Volume, by material and method

La2PdGa12 (P4/nbm)
- calculated, r2SCAN: 19.57 Å³/atom
- measured: 19.34 Å³/atom (diffraction)

C24H12F6 (P-1)
- calculated, rVV10: 10.16 Å³/atom
- measured: 11.04 Å³/atom (293 K, diffraction)

Co2(PO4)Cl (C2/c)
- calculated, r2SCAN+U: 13.1 Å³/atom
- measured: 13.02 Å³/atom (diffraction)

Y5Ge4 (Pnma)
- calculated, PBEsol: 23.33 Å³/atom
- calculated, revTPSS: 23.67 Å³/atom
- measured: 24.04 Å³/atom (298 K, diffraction)